Simulation summary

BSb (Fmm2) was studied in rev-vdW-DF2 (remark: doubtful), where its average volume per atom equals 23.6 Å³ per atom. Within DFT (PBE), 3C-SiC (F-43m) is found to have an average volume per atom of 10.5 Å³ per atom. When it is measured, the volume is 10.35 Å³/atom (diffraction). tetragonal TiTaC2 (P4/mmm) (periodic 1/1 multilayer) was studied in r2SCAN meta-GGA, where its average volume per atom equals 10.7 Å³ per atom. cubic ReO3 (Pm-3m) (-1% biaxial strain parallel to (111)) was studied in r2SCAN meta-GGA, where its average volume per atom equals 13.0 Å³ per atom. In the lab, unstrained ReO3 (Pm-3m) shows a volume of 13.02 Å³/atom (diffraction).